First-principles data

TiNbO4 (I-4m2, #119), (100) surface plane, 7.8 Å film by DFT-r2SCAN → calculated band gap 0.00 eV
YScN2 (P4/mmm, #123) by DFT-PBE (remark: doubtful: the gap is so narrow that the bands may be crossed or inverted) → calculated band gap 0.07 eV
Cu3Au-type Ag3Au by PW91 → calculated band gap 0.00 eV
HfZr2CN2 (P-3m1), (10-10) surface, 8.4 Å film by DFT-PBEsol → calculated band gap 0.00 eV
CdGeSe2 (R3m) by rev-vdW-DF2 (remark: doubtful: the gap is so narrow that the bands may be crossed or inverted) → calculated band gap 0.10 eV
WMoS4 (Pmma, #51) by rev-vdW-DF2 → calculated band gap 0.84 eV; vs experimental value: WMoS4 (alloy, P63/mmc): band gap 1.4 eV (photoluminescence at ambient conditions)
CdHgSTe (P3m1, #156), (11-20) surface plane, 8.7 Å film by DFT-HSE06 → calculated band gap 1.84 eV
KAlTi2O6 (Amm2), (110) surface, 6.4 Å film by DFT-r2SCAN → calculated band gap 0.72 eV
SnGeBi4Te8 (C2/m), sheet, 1 layer by rev-vdW-DF2 → calculated band gap 0.69 eV
SnGeHf2O8 (Imm2) by DFT-HSE06 → calculated band gap 3.76 eV
HfTaSe4 (C2/m, #12), sheet, 1 layer by PBE+D3(BJ) → calculated band gap 0.00 eV
WMoSe3Te (P3m1, #156) by GLLB-SC → calculated band gap 1.04 eV